DFT results

Formula	Symmetry	Case	Method	Remark	Result	measured
trigonal Se	P3₁21, No. 152	-	DFT-LDA	-	calculated minimum direct energy gap 0.230 eV	smallest direct gap = 1.95 eV (at an unstated temperature)
rhombohedral Ba₃CrO₆Zn	R-3c, No. 167	-	DFT (r2SCAN)	-	total magnetic moment per atom 0.00 μ_B/atom	-
cubic CrS₂	Fd-3m, No. 227	started as Fd-3m	DFT-LDA	-	volume per atom 16.2 A^3/atom	-
cubic Li₃S₄Sb	P-43m, No. 215	-	MACE-MPA-0+D3(BJ) (machine-learned potential)	-	modulus of rigidity (Hill average) 7.44 GPa; VRH Young's modulus 17.79 GPa; second-order elastic constant C11 26.79 GPa; second-order elastic constant C12 1.19 GPa; second-order elastic constant C44 5.09 GPa; Poisson's ratio νH in the Hill approximation 0.195	-
cubic Cd₂HfO₆Zr	Fm-3m, No. 225	-	DFT (PBE)	doubtful	DOS within ~0.2 eV of EF 0.067 states/eV per atom	-
rhombohedral KLiO₆Ta₂	R3, No. 146	+2% uniaxial strain along [0001]	DFT (PBEsol)	doubtful	hole effective mass (harmonic mean over directions) 1.794 m₀	-
tetragonal KLaS₆Sn₂	P4/mmm, No. 123	-	DFT (PBEsol)	-	volume per atom 24.5 A^3/atom	-
monoclinic MgO₃Zn₂	Cm, No. 8	Cm order with 44% unlike pairs	MACE-MPA-0+D3(BJ) (machine-learned potential)	-	volume per atom 12.0 A^3/atom	-